Simulation summary

Hf1 Pd1 S6 Zr1 (P1), -2% biaxial strain in the (010) plane by HSEsol => computed band gap 1.23 eV
C1 Ge2 Si7 (Imm2) by hybrid DFT (HSE06) => computed band gap 0.50 eV
La2 Sb4 Zn1 (P-4m2) by hybrid DFT (HSE06) => computed band gap 0.00 eV
Zn3V2O8 (trizinc divanadate) (C2/m) by Hartree-Fock => computed band gap 13.43 eV [experimental value: Zn3V2O8 (Cmce): band gap 2.96 eV (powder, UV-vis absorption edge with integrating sphere)]